According to Stillinger-Weber (force field), zinc-blende ZnS (space group F-43m) (-1% strain applied along the [110] axis) has a volume of 19.7 Å³/atom. In the lab, unstrained ZnS (F-43m) shows a volume of 19.09 Å³/atom (diffraction).
At the PET-MAD-S 1.6 (machine-learned potential) level, tetragonal magnesium tungsten oxide (space group I4<sub>1</sub>/amd) (remark: without LO-TO splitting) shows a top optical phonon of 982 cm-1. As measured, MgWO4 (wolframite, P2/c) has a highest zone-centre phonon of 916.8 cm⁻¹ (298 K, highest Raman-active mode, Ag; infrared modes not listed, Raman spectroscopy).
According to revTPSS, tetragonal ordered PbSe<sub>0.2</sub>Te<sub>0.8</sub> (space group I4/mmm) has a calculated band gap of 0.62 eV.
At the PBE level, hexagonal ordered Ta<sub>0.5</sub>Nb<sub>0.5</sub>P (space group P-6m2) (under 16 GPa) shows a density of states within about 0.2 eV of the Fermi level of 0.164 states/eV per atom and a mean Fermi velocity of 3.714 10⁵ m/s.
According to PBEsol, tetragonal CoMn<sub>2</sub>Pd (space group P4/mmm) has a volume of 12.8 Å³/atom.
According to GFN1-xTB (tight binding), InGaN2 (space group Cm) (+0.5% uniaxial strain along [010]) has an energy relative to the unstrained cell of 0.123 meV/atom and a uniaxial stress, positive in tension of 0.533 GPa.
At the MACE-MPA-0 (machine-learned potential) level, orthorhombic GePt<sub>3</sub>Si (space group Cmcm) (-3% biaxial (001) strain at constant perpendicular cell length) shows an energy relative to the unstrained cell of 41.02 meV/atom and a mean in-plane stress, positive in tension of -15.33 GPa.
According to PET-MAD-S 1.6 (machine-learned potential), WTiRu2O8 (space group P2/m) (-0.75% uniaxial strain along [001]) has a volume of 10.7 Å³/atom.
According to PBE+D3(BJ), hexagonal cadmium(II) chloride (space group P6<sub>3</sub>mc) has a static permittivity of 7.0.
According to PBE, tetragonal O<sub>6</sub>RuSr<sub>2</sub>Zr (space group I4/m) (+2% strain applied along the [001] axis) has a density of states within about 0.2 eV of the Fermi level of 0.279 states/eV per atom, a spin polarisation near the Fermi level of -99.07 %, a largest spin moment on one atom of 1.409 μB, an energy relative to the unstrained cell of 4.240 meV/atom and a uniaxial stress, positive in tension of 4.995 GPa.
According to PBE, cubic HfO<sub>6</sub>SnSr<sub>2</sub> (space group Fm-3m) (under 2 GPa) has a lattice constant a of 8.217 Å, a density of 6.804 g/cm³, a mean distance to the nearest neighbour of 2.222 Å, a shortest distance from Sn to its first shell of neighbours of 2.050 Å, a longest distance from Sn to its first shell of neighbours of 2.050 Å and a change in volume of -1.270 %.
At the LDA level, Sn2Ta2O7 (space group Fd-3m) shows a calculated band gap of 1.45 eV.
According to PBE, HfSi2C3 (space group P3m1) has a calculated smallest direct gap of 1.147 eV.
At the MACE-MPA-0 (machine-learned potential) level, B2 CdSm (remark: without LO-TO splitting) shows a top optical phonon of 100 cm-1.
At the PBEsol level, Fe3Sn (space group Pm-3m) shows a density of 9.023 g/cm³, a mean distance to the nearest neighbour of 2.651 Å, a lattice constant a of 3.749 Å and a mean distance from the Sn site to its 12 nearest neighbours of 2.651 Å.
According to PBEsol, shandite-type Ni<sub>3</sub>S<sub>2</sub>Tl<sub>2</sub> (+3% (10-10) biaxial strain) has a calculated band gap of 0.00 eV.
According to PBEsol, orthorhombic HfO<sub>6</sub>Sr<sub>2</sub>Zr (space group Pmna) has an energy of formation of -3.46 eV/atom.
According to PBE, rhombohedral In<sub>3</sub>Pt<sub>2</sub>Sc (space group R3m) has a density of states within about 0.2 eV of the Fermi level of 0.531 states/eV per atom.
At the PBEsol0 level, monoclinic BiO<sub>2</sub>Rb (space group C2/c) shows a calculated smallest direct gap of 3.840 eV.
At the PBE level, cubic lead zirconate titanate 50/50 (space group Fm-3m) shows an energy of formation of -2.34 eV/atom.
At the r2SCAN level, tetragonal Cs<sub>2</sub>F<sub>4</sub>Ni (space group I4/mmm) shows a net moment of 0.00 μB/atom.
According to PBEsol, tetragonal Ba<sub>2</sub>HfO<sub>4</sub> (space group I4/mmm) has a volume of 16.6 Å³/atom.
According to PBEsol, cubic germanium monotelluride has a shear modulus (Hill average) of 46.34 GPa, a Young's modulus (Hill average) of 109.2 GPa, an elastic constant C11 of 175.7 GPa, an elastic constant C12 of -3.14 GPa and an elastic constant C44 of 28.87 GPa. When GeTe (R3m) is measured, the shear modulus is 20 GPa (resonant ultrasound spectroscopy at room temperature). When GeTe (rhombohedral, R3m) is measured, the Young's modulus is 58.5 GPa (ceramic, 300 K, derived from ultrasonic sound velocities).
At the rev-vdW-DF2 level, monoclinic iron(II) chloride (space group C2/m) (-1.5% (001) biaxial strain) (remark: not the ground state) shows a net moment of 0.00 μB/atom. When unstrained FeCl2 (R-3m) is measured, the saturation moment per atom is 1.467 μB (single crystal, in a saturating field, 4.2 K, saturation magnetisation above the metamagnetic transition).
According to Stillinger-Weber (force field), trigonal ordered HgSe<sub>0.5</sub>Te<sub>0.5</sub> (space group P3m1) has a volume of 30.8 Å³/atom.
According to PBE, cubic InIr (space group Pm-3m) has a calculated band gap of 0.00 eV.
According to LDA, monoclinic NbS<sub>7</sub>SeW<sub>3</sub> (space group Pm) (+2% (001) biaxial strain) (remark: doubtful: the average over energy may be far from the value at the Fermi level itself, and can even change the other way) has a density of states within about 0.4 eV of the Fermi level of 0.228 states/eV per atom.
According to PBE, tetragonal AuMn<sub>4</sub>Zn<sub>3</sub> (space group P4/mmm) (under uniaxial strain of +1% in the [100] direction, other dimensions fixed) has a net moment of 1.75 μB/atom.
At the PBEsol level, orthorhombic Al<sub>2</sub>LaO<sub>6</sub>Sc (space group Imm2) shows a lattice constant a of 5.291 Å, a lattice constant b of 7.399 Å, a lattice constant c of 5.216 Å, a density of 5.429 g/cm³, a mean distance to the nearest neighbour of 1.958 Å and a shortest distance from Sc to its first shell of neighbours of 2.140 Å.
At the r2SCAN level, Zr2WSiO8 (space group R3m) (remark: doubtful: a missing or small moment may come from starting with too little spin, or none) shows a density of states within about 0.4 eV of the Fermi level of 0.342 states/eV per atom.
According to LAK, trigonal HfS<sub>6</sub>SnZr (space group P3m1) has a mean electron mass of 0.66 m_e.
According to GW (G₀W₀@PBEsol), cubic ordered Al<sub>0.75</sub>In<sub>0.25</sub>P (space group P-43m) has a calculated smallest direct gap of 2.261 eV.